DFT results

compound & space group & case & experiment & theory & remark & result \\
\hline
As2 B4 Ga1 P2 Sb1 & P1 & - & - & r²SCAN & - & calculated energy band gap 1.11 eV \\
Al6 As4 Ga1 Sb3 & C2/m & - & - & GGA-PBEsol & without LO-TO splitting & ω_max(Γ) 278 cm^-1 \\
Ag1 Ga1 Mg1 S4 Zn1 & I4̄ & - & - & GGA-PBEsol & - & reciprocal of the direction-averaged inverse hole effective mass 0.554 m_0; Hill shear modulus 23.23 GPa; VRH Young's modulus 62.72 GPa; max. Γ phonon freq. (computed cell) 352.1 cm^-1; alloy formation enthalpy from the I4̄2m parent compounds AgZn₂GaS₄ and AgMg₂GaS₄ -0.409 meV atom⁻¹; VRH Poisson's ratio 0.350 \\
Si4 Ti1 Zr3 & Pm & - & - & r²SCAN & - & D(E) averaged from about 0.2 eV below to about 0.2 eV above EF 0.257 states/eV per atom \\
La2Al3Ge & P-6m2 & - & - & r²SCAN & - & mass density 4.839 g/cc; mean nearest-neighbor separation 2.805 Å; a 4.369 Å; unit cell dimension c 8.952 Å; mean La-site bond distance (CN = 12) 3.372 Å \\
Cu2 Mg1 Se1 Si1 Te3 & Cm & - & - & GGA-PBEsol & - & reciprocal of the direction-averaged inverse hole effective mass 0.245 m_0; Hill shear modulus 21.53 GPa; VRH Young's modulus 57.35 GPa; VRH Poisson's ratio 0.332; longitudinal sound velocity vl (polycrystalline) 4.063 km/s \\
BiInO3 & Pna21 & +1.5% biaxial strain in the (010) plane, other dimensions held & - & r2SCAN0 & - & calculated direct gap Eg,dir 5.338 eV \\
B2 N1 P1 & R3m & - & - & GGA-PBEsol & - & a 2.900 Å; unit cell dimension c 28.54 Å; mass density 3.192 g/cc; mean nearest-neighbor separation 1.685 Å \\
Lu1 Na2 S3 Sc1 Se1 & Pm & - & - & PBE0 & - & calculated energy band gap 3.42 eV \\
F3 O3 Rb3 Te1 & R3 & on the lattice of Cs3TeO3F3 & - & GGA-PBEsol & - & lowest Γ-point phonon frequency excluding acoustic modes (imaginary reported as negative) 53.04 cm^-1; ε∞ (isotropic average) 2.404; long-wavelength index of refraction (isotropic average) 1.551; optical anisotropy Δn (ne − no) -0.018 \\
Cd2Mg2STe3 & P3m1 & - & - & vdW-DF3-opt1 & - & formation energy per atom -0.75 eV/atom \\
S1 Se1 W1 & R3m & - & - & r2SCAN+D3(BJ) & - & a 3.235 Å; unit cell dimension c 19.02 Å; mass density 8.522 g/cc; mean nearest-neighbor separation 2.449 Å; shortest Se nearest-neighbour distance 2.525 Å; longest Se bond length in the first coordination shell 2.525 Å \\
Hg1 Te2 Zn1 & R3m & - & - & r2SCAN+D3(BJ)-ATM & - & formation energy per atom -0.34 eV/atom \\
Nb1 Ta2 W5 & I4/mmm & on the lattice of NbW5Mo2 & - & r²SCAN & - & D(E) averaged from about 0.2 eV below to about 0.2 eV above EF 0.447 states/eV per atom \\
Au1 Ca2 Cu1 Ga1 & Cm & - & - & r²SCAN & - & V/N 21.7 A^3/atom \\
S5 Se3 Zr4 & Cm & on the lattice of Nb4Se3S5 & - & vdW-DF2 & - & D(E) averaged from about 0.4 eV below to about 0.4 eV above EF 0.183 states/eV per atom \\
Au1 Ca2 N1 Zn1 & P4/mmm & - & - & r²SCAN & - & D(E) averaged from about 0.2 eV below to about 0.2 eV above EF 0.503 states/eV per atom; direction-averaged Drude plasma frequency 4.976 eV; unscreened plasma energy in the basal plane 4.664 eV; intraband plasma energy for polarisation parallel to the c axis 5.548 eV; orientation-averaged ρλ product 12.29 10⁻¹⁶ Ω m²; resistivity–mean free path product in the basal plane 13.75 10⁻¹⁶ Ω m² \\
cubic InN & - & at 2.5 GPa & InN (F-43m): highest zone-centre phonon 457 cm⁻¹ (film, Raman scattering) & GFN1-xTB (tight binding) & without LO-TO splitting & ω_max(Γ) 440 cm^-1 \\
Mg7 S2 Se3 Te2 & R3m & - & - & GGA-PBEsol & - & V/N 26.9 A^3/atom \\
Ag1 Ba1 Ga3 & I4̄m2 & - & - & r²SCAN & - & calculated energy band gap 0.00 eV \\
Au2 Si1 Te4 Zn1 & I4̄2m & - & - & PBE0 & - & calculated direct gap Eg,dir 0.897 eV \\
C1 Sc2 & Fd3̄m & - & - & r2SCAN+SOC & - & formation energy per atom -0.64 eV/atom \\
Mg1 Mo1 N2 & P6₃/mmc & +2% uniaxial strain along [0001] & - & HSE & - & calculated direct gap Eg,dir 2.531 eV; E_strain 6.361 meV atom⁻¹; uniaxial normal stress (compression negative) 10.66 GPa \\
LiAlS2 & P-4m2 & - & - & PET-MAD-S 1.6+D3(BJ) (machine-learned potential) & - & lowest Γ-point phonon frequency excluding acoustic modes (imaginary reported as negative) 148.7 cm^-1 \\
Ag1 Co4 Zn1 Zr4 & C2/m & - & - & HISS & - & calculated energy band gap 0.00 eV \\
I2 Lu2 Pb1 & R3̄m & -2.25% biaxial strain in the (0001) plane & - & LDA & - & D(E) averaged from about 0.2 eV below to about 0.2 eV above EF 0.230 states/eV per atom \\
Na2 O5 Sn2 & C2/m & - & - & r²SCAN & - & V/N 16.2 A^3/atom \\
Ca4 Cl5 P1 & C2/m & +1% uniaxial strain along [100] & - & r²SCAN & - & E_strain 0.555 meV atom⁻¹; uniaxial normal stress (compression negative) 0.637 GPa \\
cubic perovskite SrFeO₃ & Pm3̄m & - & ordered moment 2.96 μB (for Fe, at 2 K, by neutron diffraction, on a single crystal) & r2SCAN+SOC & - & D(E) averaged from about 0.2 eV below to about 0.2 eV above EF 0.167 states/eV per atom; maximum site-projected spin moment 3.327 μB; highest atom-resolved orbital moment mL in absolute value 0.016 μB \\
ZnAl₂O₄ spinel & - & -1.5% biaxial strain in the (001) plane, other dimensions held & - & r²SCAN & - & E_strain 6.862 meV atom⁻¹; ⟨σ∥⟩ (tension positive) -7.660 GPa \\
Al3 Si1 & Pm3̄m & on the lattice of Al3Ge & - & HSE & doubtful & D(E) averaged from about 0.2 eV below to about 0.2 eV above EF 0.341 states/eV per atom; mean Fermi velocity ⟨vF⟩ 12.56 10⁵ m/s \\
Mg3 P3 W1 & Cmcm & - & - & r²SCAN & without LO-TO splitting & ω_max(Γ) 409 cm^-1 \\